Within r²SCAN-L, alpha-cristobalite GeO2 (space group P41212) (+1.5% uniaxial strain along [100]) is found to have a cell volume per atom of 14 Å³/atom. In the lab, unstrained GeO2 (P42/mnm) shows a volume of 9.21 Å³/atom (diffraction).

Within BLYP, TiAuGa2 (space group P4/mmm) is found to have a softest optical mode frequency at q = 0 (negative if unstable) of 52.15 1/cm.

BaPtAl2 (space group R3m) was studied in PBEsol, where its softest optical mode frequency at q = 0 (negative if unstable) equals 62.57 1/cm, its e-ph resistivity at 300 K (I ∥ ab) equals 44.98 micro-ohm cm, its ρc (phonon-limited, 300 K) equals 121.5 micro-ohm cm, its electron-phonon coupling constant λ equals 0.861 and its mean free path of electrons at 300 K equals 4.324 nm.

Within PET-OMAD-S (machine-learned potential), Ba2ZrSnN4 (space group I-4) is found to have a C44 of 31.63 GPa, a polycrystalline Poisson's ratio ν (Hill average) of 0.369, a polycrystalline longitudinal sound velocity of 4.187 km/s, a polycrystalline transverse sound velocity of 1.908 km/s and a Debye temperature (elastic) of 240.8 K.

Within HSE06, YHfAg4 (space group Cmmm) is found to have a calculated band gap of 0.0 eV.

La2AlSi (space group Pmc21) was studied in r²SCAN+SOC, where its ΔEf equals -0.7 eV per atom.

SrRh2As2 (space group I4/mmm) was studied in PBEsol (remark: without LO-TO splitting), where its top zone-centre optical mode equals 249 1/cm.

LuBiO2I2 (space group P4mm) was studied in LDA (remark: doubtful), where its mh* (harmonic average over directions) equals 0.581 m_e.

Within r²SCAN+rVV10, BaBi2Se4 (space group R-3m) is found to have an average electron effective mass of 0.22 m_e.

Mg2La2Ag3AuAl2 (space group C2) was studied in HSE06, where its ΔEf equals -0.4 eV per atom.

Within HSE06, YLu3O8 (space group Cm) is found to have a softest optical mode frequency at q = 0 (negative if unstable) of 99.95 1/cm.

ordered Ba0.5Sr0.5Si2 (space group Immm) was studied in r²SCAN+D3(BJ)+SOC, where its ΔEf equals -0.4 eV per atom.

Ca3PdAg2 (space group P4/mmm) was studied in WC, where its calculated band gap equals 0.0 eV.

Within r2SCAN, Ag2CdGeS3Se (space group Cm) is found to have a cell volume per atom of 24 Å³/atom.

Within GW (G0W0 from r²SCAN), wurtzite-stannite Cu2CdSiS4 (uniaxially strained by -0.75% along [010]) (remark: doubtful: the differences between the cells may be largely numerical noise or rounding) is found to have a calculated lowest direct bandgap of 1.887 eV. Measurements on unstrained Cu2CdSiS4 (Pmn21) find an optical gap of 2.52 eV (at an unstated temperature, by diffuse reflectance spectroscopy).

Within PET-OMat-S (machine-learned potential), SrPtGaSn2 (space group Fmm2) is found to have a cell volume per atom of 25 Å³/atom.